## Ba11Ta6S26 [P1]
r2SCAN+rVV10 results
conduction-band density-of-states effective mass: 0.59 m₀
effective density of states in the conduction band at 300 K: 1.1e+19 cm^-3
CB1–CB2 separation: 0.45 eV
hole eff. mass: 1.3 m₀
hole DOS mass m_dh: 1.8 m₀
valence band effective density of states N_v at 300 K: 6e+19 cm^-3

## UAu2Al2 [P4/nmm]
DFT-r2SCAN results
maximum ρλ over the transport axes: 21.7 ×10⁻¹⁶ Ω m²

## Ca2MgPd3Ga4 [P-4m2]
DFT-r2SCAN results
nearest-neighbour bond length d(Pd–Ga): 2.50 angstrom
nearest-neighbour bond length d(Mg–Ga): 2.67 angstrom
nearest-neighbour bond length d(Ca–Pd): 3.17 angstrom

## Cs2(OH)I [P21/m]
DFT-HSE06 results
theoretical direct band gap: 4.72 eV
theoretical band gap with SOC: 4.53 eV
theoretical spin-orbit-corrected direct band-gap energy: 4.55 eV

## MgNiMoO(PO4)2 [Pnma]
r2SCAN+U results
mean Bader atomic volume of magnesium: 5.9 Å³
mean Bader atomic volume of nickel: 9.0 Å³
mean Bader atomic volume of molybdenum: 11.1 Å³
mean Bader atomic volume of phosphorus: 2.7 Å³
mean Bader atomic volume of oxygen: 15.0 Å³

## fluoroperovskite CsCaF3
DFT-r2SCAN results
K/μ: 1.79
v_l: 4.81 km s⁻¹
S-wave velocity V_S: 2.72 km s⁻¹
average speed of sound: 3.03 km s⁻¹
Debye characteristic temperature: 341 K
minimum phonon thermal conductivity: 0.82 W/(m·K)

## CaMg(HAsO4)2·2H2O [P-1]
r2SCAN+rVV10 results
hole DOS mass m_dh: 13 m₀
valence band effective density of states N_v at 300 K: 1.1e+21 cm^-3
energy separation between the two highest valence bands: 0.01 eV

## Ca3Co2Ge7 [Cmmm]
DFT-r2SCAN results
wavelength of the dip in reflectivity: 520 nm
R at the reflectance dip: 47 %

## Ca2Rh5Ga2Sb [P4/mbm]
DFT-r2SCAN results
maximum ρλ over the transport axes: 39.9 ×10⁻¹⁶ Ω m²

## Na4FeO4 [P-1]
DFT-r2SCAN results
largest spin magnetic moment in an atom-centered sphere: 2.84 μ_B
experiment: ordered moment 3.36 μB (for Fe, 2 K, neutron powder diffraction)

## Zr2Rh5Sn [Pbam]
DFT-r2SCAN results
maximum ρλ over the transport axes: 37.5 ×10⁻¹⁶ Ω m²

## MnAg2Au [I4/mmm]
DFT-r2SCAN results
maximum ρλ over the transport axes: 16.9 ×10⁻¹⁶ Ω m²

## Cu2GeS3 [Fdd2]
DFT-r2SCAN results
r2SCAN E_g w/o SOC: 0.25 eV
experiment: Cu2GeS3 (Cc): band gap 1.65 eV (powder, 295 K, quantum-efficiency edge)

## NaCeCuCl6 [C2/c]
r2SCAN+rVV10 results
PDOS(E_F) of cerium 5d orbitals per eV per atom of Ce: 0.037
PDOS(E_F) of cerium 4f orbitals per eV per atom of Ce: 4.96
PDOS(E_F) of copper 3d orbitals per eV per atom of Cu: 2.65
PDOS(E_F) of chlorine 3p orbitals per eV per atom of Cl: 0.23

## LaCoGa2 [Cmcm]
DFT-r2SCAN results
N(E_F): 0.58 per eV per atom

## K4PuO5 [P-1]
r2SCAN+U results
ΔH_f: -2.2 eV/atom

## Bi3AsO7 [P-1]
DFT-r2SCAN results
E above hull: 63 meV/atom
cohesive energy E_c: 4.00 eV/atom
density: 8.64 g/cm³
heat of formation with spin-orbit effects included: -1.181 eV/atom

## CuAl2O4 [Cm]
DFT-r2SCAN results
ΔH_f: -2.5 eV/atom
experiment: CuAl2O4 (Fd-3m): formation enthalpy -1824 kJ/mol (powder, DSC of the reaction with CO)

## Cs2CuVS4 [Fddd]
r2SCAN+rVV10 results
dE_g/dP: 7.2 meV/GPa
theoretical dE_g/d ln V: -0.16 eV
theoretical hydrostatic deformation potential of the lowest direct gap (dE/d ln V): -0.25 eV
B: 21.6 GPa

## Hf2TiNiPd3As4 [Pm]
DFT-r2SCAN results
N(E_F): 0.089 per eV per atom

## Tl2SrZrSe4 [P2/m]
DFT-HSE06 results
theoretical bandgap: 0.6 eV

## Rb4AgPu3O12 [Im-3m]
DFT-r2SCAN results
E above hull: 0.0 meV/atom
cohesive energy E_c: 4.81 eV/atom
density: 7.08 g/cm³
heat of formation with spin-orbit effects included: -2.399 eV/atom

## Au(AsF6)F [Imma]
DFT-r2SCAN results
nearest-neighbour bond length d(As–F): 1.72 angstrom
nearest-neighbour bond length d(Au–F): 2.03 angstrom

## C14H32Cl8Fe2N4O6 [P-1]
r2SCAN+rVV10 results
mean Bader effective charge Q_B of N: -1.08 e
mean Bader effective charge Q_B of H: 0.22 e
mean Bader effective charge Q_B of Fe: 1.70 e
mean Bader effective charge Q_B of C: 0.47 e
mean Bader effective charge Q_B of O: -1.24 e
mean Bader effective charge Q_B of Cl: -0.66 e